First-principles data

Task: estimate the PBE0@PBE result for Cd$_3$STe$_2$ (No. 119).
Answer: theoretical lowest direct bandgap 2.036 eV

Task: estimate the GW (G0W0 from PBE) result for Li$_3$Sb (No. 225).
Answer: theoretical lowest direct bandgap 3.129 eV
As measured, Li3Sb (Fm-3m) has a smallest direct gap of 3.1 eV (film, optical).

Task: estimate the HSE06 result for BeZnS$_2$ (No. 115) (-1.2% strain applied along the [001] axis).
Answer: theoretical lowest direct bandgap 4.133 eV

Task: estimate the PBE0@PBE result for defect chalcopyrite CdIn$_2$Se$_4$ (No. 82).
Answer: theoretical lowest direct bandgap 2.344 eV
Experimentally, it has a smallest direct gap of 1.49 eV (β, absorption edge).

Task: estimate the PBEsol result for AlAs (-3% strain along the [111] axis, no transverse cell relaxation).
Answer: theoretical lowest direct bandgap 1.914 eV
Measurements on unstrained AlAs (cubic, F-43m) find a smallest direct gap of 2.95 eV.

Q: What does PBEsol give for BN (No. 216) (-1% biaxial strain parallel to (001))?
A: The theoretical lowest direct bandgap is 8.850 eV.
Measurements on BN (hexagonal (layered), P63/mmc) find a smallest direct gap of 6.42 eV (film, 300 K, photocurrent excitation spectroscopy).

Q: What does GW (G0W0 from PBEsol) give for zincblende ZnS (No. 216) (10 GPa)?
A: The theoretical lowest direct bandgap is 3.843 eV.
Experimentally, ZnS (zincblende, F-43m) at ambient pressure has a band gap of 3.68 eV (300 K).

Task: estimate the GW (G0W0 from PBE) result for Föppl-structure LiO (+1.5% biaxial strain parallel to (11$\bar{2}$0)).
Answer: theoretical lowest direct bandgap 5.224 eV
Experimentally, unstrained LiO (P63/mmc) has an optical gap of 3.0 eV (powder, 295 K, UV/Vis diffuse reflectance).

Task: estimate the RPBE result for zincblende AlP (+1% biaxial strain parallel to (001)).
Answer: theoretical lowest direct bandgap 2.881 eV
When unstrained AlP (F-43m) is measured, the smallest direct gap is 3.62 eV (experimental value from Madelung's handbook).

Q: What does LDA give for MgHgS$_2$ (No. 115) (-1% biaxial strain parallel to (001))?
A: The theoretical lowest direct bandgap is 1.042 eV.

Task: estimate the PBEsol result for delafossite AgInO2 (R-3m) (+1.5% biaxial strain in the (0001) plane).
Answer: theoretical lowest direct bandgap 1.027 eV
Measurements on unstrained AgInO2 (3-layer polytype, R-3m) find a smallest direct gap of 3.0 eV (powder, diffuse reflectance).

Q: What does HSE06 give for HfNiGe (No. 216)?
A: The theoretical lowest direct bandgap is 1.706 eV.